[r2SCAN] YRu3Si2 (P6/mmm, hexagonal) (remark: the magnetic order is undecided): max. atomic moment = 0.32 Bohr magnetons, saturation magnetisation μ_0M_s = 0.11 T, spin polarization ratio at the Fermi energy (absolute value) = 23 %, magnetic energy difference ΔE = E_other − EFM (lowest-energy other order) = 1 meV per magnetic atom
[r2SCAN+U] double perovskite NiMnIn2O6: max. atomic moment = 2.73 Bohr magnetons, saturation magnetisation μ_0M_s = 0.56 T, magnetic energy difference ΔE = E_other − EFM (lowest-energy other order) = 9 meV per magnetic atom [experiment: ordered moment 3 μB (for Mn, 1.5 K, neutron powder diffraction)]